| Compound | Symmetry | System | experiment | Method | Calculated band gap [eV] |
|---|---|---|---|---|---|
| RbK2Br3 | P-3m1 | on the lattice of RbK2I3 | - | WC+SOC | 3.73 |
| hexagonal Ni3In2Au | P6/mmm | - | - | SG4 | 0.00 |
| orthorhombic InGaSbAs | Pmc2_1 | - | - | DFT-LDA | 0.00 |
| rhombohedral CaZn2TeO6 | R3 | - | - | HSE06 hybrid DFT | 3.88 |
| tetragonal Al2BP2As | I-4m2 | -1.6% biaxial strain in the (001) plane | - | HSE06 hybrid DFT | 1.49 |
| tetragonal Zr4PtNi | P4/mmm | - | - | HISS | 0.00 |
| orthorhombic Li2SnO3 | Cmmm | +2.4% uniaxial strain along [100], other dimensions held | - | HSE06 hybrid DFT | 3.98 |
| 2H-MoTe2 | P63/mmc | - | band gap 1.0 eV (2H) | HSE06 hybrid DFT | 1.20 |
| hexagonal Sc3ZnGa3Ge2 | P-62m | - | - | HSE06 hybrid DFT | 0.00 |
| monoclinic ZnCdSSe | Cm | +1% biaxial strain in the (001) plane | Cd0.5Zn0.5S0.5Se0.5 (wurtzite, P63mc): band gap 2.43 eV (film, 300 K, optical transmission) | HISS | 2.55 |
| tetragonal KN3 | I4/mcm | -3% uniaxial strain along [100], other dimensions held | - | evGW0@PBEsol | 7.43 |
| rhombohedral Ba2CoAl | R3m | on the lattice of Ba2CoGa | - | HSE06 hybrid DFT | 0.00 |